Compound & Space group & System & Theory & Remark & Result & experimental value \\
\hline
NbMoSe4 & C2/m & sheet, 1 layer & HSE06+D3(BJ) & doubtful: it includes the strain energy of another functional's geometry & formation enthalpy -0.7 eV atom⁻¹ & - \\
Rh-Pd-Ni-Al compound RhPdNiAl & F-43m & (110) facet, slab thickness = 4.2 Å & PBEsol & - & surface formation energy 2.0 J/m2 & - \\
Ba-Ir-Ni-Zn compound Ba2IrNiZn6 & R-3m & (11-20) facet, slab thickness = 13.2 Å & r2SCAN & - & DOS within ~0.2 eV of E_F 0.401 states/eV per atom & - \\
Mn-Fe-Al compound MnFeAl2 & I-4m2 & (100) facet, slab thickness = 5.4 Å & HSE06 & - & net magnetization 1.6 μB per atom & - \\
LaAu2Ge2 (lanthanum gold germanide) & I4/mmm & Cu dopant on an Au site, 1 of 10 replaced & PBEsol & - & DOS within ~0.4 eV of E_F 0.287 states/eV per atom & - \\
W-Ag compound W7Ag & Cmmm & (010) facet, slab thickness = 4.4 Å & vdW-DF3-opt1 & - & calculated E_g 0.0 eV & - \\
Y8P4Se3 & C2/m & neutral P vacancy (site 3 of 3), 30-atom cell & PBEsol & - & DOS within ~0.4 eV of E_F 0.424 states/eV per atom & - \\
Co7Zr4Ge3Si3 & R3m & neutral vacancy on the Zr sublattice (13-fold site), 34-site supercell, all Δμ = 0 relative to the elemental phases & LDA & doubtful: it includes the strain energy of another functional's geometry & defect formation energy 4.4 eV & - \\
Fr4Na3AgS4 & C2/m & - & r2SCAN & - & hole effective mass (harmonic mean over directions) 1.286 m_e; E_mix (ref. FrAgS and FrNaS, both Cmcm) -3.234 meV per atom & - \\
Bi4Si3O12 & I-43d & Pt substituting for Bi, 1 in 8 & PBEsol & doubtful & calculated width of the largest electronic gap close to E_F 0.970 eV & undoped Bi4Si3O12 (I-43d): optical gap 4.35 eV (single crystal, transmission cut-off wavelength) \\
CoPt2Ni & Cm & Au substituting for Ni (site 3 of 3), 1 in 12 & BEEF-vdW & - & DOS within ~0.4 eV of E_F 1.241 states/eV per atom; spin polarization near the Fermi level -54.91 %; total spin moment m_s of the cell 39.59 μB; largest atomic spin magnetic moment 1.953 μB & - \\
MgLaPd4In2 & R-3m & (11-20) surface, 11.3 Å film & HSE06 & doubtful: it includes the strain energy of another functional's geometry & surface formation energy 1.0 J/m2 & - \\